Crystal; Symmetry; Case; measured; Method; Remark; Result
NbFeCaPbO₆; F4̄3m, no. 216; -; -; DFT-r2SCAN; -; net magnetic moment 0.50 μB/atom
B1 sodium bromide; -; ε_biax = -0.75% in the (111) plane; -; PBE+SOC; -; "energy relative to the unstrained cell 0.334 meV/atom; mean in-plane stress, positive in tension -0.268 GPa"
NbSc₂CaO₆; R32, no. 155; pressurized to 9 GPa; -; DFT-r2SCAN; -; calculated band gap 0.00 eV
AlGaCo₂; P4/mmm, no. 123; ε_biax = -1% in the (110) plane; -; DFT-PBE; without LO-TO splitting; highest zone-center phonon frequency 365 cm-1
In6P3As2Sb; P3m1; -1% biaxial strain in the (0001) plane; -; DFT-PBEsol; -; "energy relative to the unstrained cell 2.073 meV/atom; mean in-plane stress, positive in tension -1.206 GPa"
TiSn2SiO8; P3m1; at 4 GPa; -; MS2; -; hole mass (harmonic mean over directions) 3.175 m_e
InScN₂; Pmm2, no. 25; ε_biax = -0.75% in the (001) plane; -; DFT-PBEsol; -; "lattice constant a 3.213 Å; lattice constant b 4.551 Å; lattice constant c 9.669 Å; density 6.615 g/cm³; mean distance to the nearest neighbour 2.243 Å; shortest distance from N to its first shell of neighbours 2.195 Å"
B20 osmium monosilicide; -; ε_biax = +2% in the (111) plane; "unstrained OsSi (FeSi type, P213): density 13.71 g/cm³; unstrained OsSi (P213): a = 4.727 Å (experimental value quoted from Göransson et al.)"; DFT-PBEsol; -; "lattice constant a 4.790 Å; density 13.20 g/cm³; mean distance to the nearest neighbour 2.389 Å; shortest distance from Os to its first shell of neighbours 2.360 Å; longest distance from Os to its first shell of neighbours 2.449 Å; strain normal to the (111) plane -1.041 %"
vacancy-ordered double perovskite cesium platinum iodide; -; -; optical gap 1.3 eV (powder, UV-vis-NIR with integrating sphere); DFT-r2SCAN; -; calculated smallest direct gap 0.778 eV
FeO (iron(II) oxide); P4₂/mmc, no. 131; -; -; optB88-vdW; not the ground state; net magnetic moment 1.06 μB/atom
Al₅PAs₄; Cm, no. 8; in the Ga₅PAs₄ lattice; -; r2SCAN+D4; doubtful; mean electron effective mass 0.32 m_e
SnRbCsF₆; P3m1, no. 156; -; -; PBE0@PBE; -; calculated band gap 8.62 eV